Simulation summary

Within GW (G0W0@PBE), YScGaN3 [P3m1] (-2.25% biaxial strain in the (0001) plane) is found to have a calculated direct band gap of 2.396 eV.

Li2CAs2 [I4/mmm] was studied in HSE06, where its calculated direct band gap equals 1.153 eV.

Within GW (G0W0@PBEsol), C [Fd-3m] (+1% biaxial strain in the (001) plane) is found to have a calculated direct band gap of 7.057 eV. In the lab, unstrained C (diamond, Fd-3m) shows a smallest direct gap of 7.3 eV (Γ25'v to Γ15c).

CdSO4 [I-4] was studied in HSE06@PBE, where its calculated direct band gap equals 5.959 eV.

Within HSE06@PBE, YRbS2 [R-3m] (on the lattice of KYS2) is found to have a calculated direct band gap of 3.897 eV.

zinc-blende GaAs was studied in GGA-PBE, where its calculated direct band gap equals 0.150 eV. When it is measured, the band gap is 1.42 eV (zincblende, 297 K, earlier measurement quoted from literature).

Within HSE06@PBE, ordered Cd0.5Zn0.5Se [P-4m2] is found to have a calculated direct band gap of 1.637 eV. As measured, Cd0.5Zn0.5Se (alloy, F-43m) has a band gap of 2.1 eV (experimental value quoted from Adachi's 2009 compilation).

Zn2CaAs2 [P-3m1] was studied in r²SCAN, where its calculated direct band gap equals 0.879 eV.

Within HSE06@PBE, zinc-blende BN (+1.5% uniaxial strain along [110]) is found to have a calculated direct band gap of 10.32 eV. In the lab, BN (hexagonal (h-BN), P63/mmc) shows a smallest direct gap of 6.4 eV (film, 300 K, photocurrent spectroscopy).

Within HSE06@PBE, ZrSiC2 [P3m1] (+1.2% uniaxial strain along [11-20]) is found to have a calculated direct band gap of 1.690 eV.

zinc-blende AlP [F-43m] (-4.5% biaxial strain in the (001) plane) was studied in GW (G0W0@PBE), where its calculated direct band gap equals 4.006 eV. Experimentally, unstrained AlP (zincblende, F-43m) has a smallest direct gap of 3.62 eV (300 K, excitonic gap, photoluminescence).

Within HSE06@PBE, antiperovskite K3OI is found to have a calculated direct band gap of 2.640 eV.

Within GW (G0W0@LDA), 2H-SnS2 (-0.5% biaxial strain in the (0001) plane) is found to have a calculated direct band gap of 2.666 eV. In the lab, unstrained SnS2 (CdI2 type, P-3m1) shows a smallest direct gap of 2.88 eV (single crystal, forbidden direct transitions, optical absorption).

Within WC, Cu2O [Pn-3m] (at 12 GPa) is found to have a calculated direct band gap of 0.717 eV. Experimentally, Cu2O (cuprite, Pn-3m) at ambient pressure has a band gap of 2.1 eV.

Within LDA, NaGaTe2 [I-42d] is found to have a calculated direct band gap of 1.469 eV.

Within HSE06@PBE, NaCl-type SrS is found to have a calculated direct band gap of 3.988 eV. When it is measured, the smallest direct gap is 4.83 eV (NaCl structure, 2 K, at X).

InGaN2 [P3m1] (-3% biaxial strain in the (0001) plane, other dimensions held) was studied in GGA-PBE, where its calculated direct band gap equals 0.306 eV. In experiments on In0.5Ga0.5N (alloy, wurtzite, P63mc), the band gap is 1.75 eV (film, 295 K, optical absorption).

Within PBE0, calcite-type ScBO3 [R-3c] is found to have a calculated direct band gap of 7.131 eV.

Within PBE0@PBE, YSeH [P-6m2] (+1.6% uniaxial strain along [11-20]) is found to have a calculated direct band gap of 3.332 eV.

CaCN2 [R-3m] was studied in GGA-PBEsol, where its calculated direct band gap equals 4.268 eV.

CaLi2GeO4 [I-42m] (+4.5% biaxial strain in the (001) plane, other dimensions held) was studied in r²SCAN, where its calculated direct band gap equals 4.710 eV.

half-Heusler PdTiGe (at 10 GPa) was studied in TASK, where its calculated direct band gap equals 1.882 eV.

Mg2Si [Fm-3m] was studied in GW (G0W0@PBE), where its calculated direct band gap equals 2.440 eV. Measurements on it find a smallest direct gap of 2.17 eV.

Within GGA-PBEsol, zinc-blende InP [F-43m] (-0.75% uniaxial strain along [001]) is found to have a calculated direct band gap of 0.545 eV. Experiment gives unstrained InP (sphalerite, F-43m) a band gap of 1.35 eV (at Γ).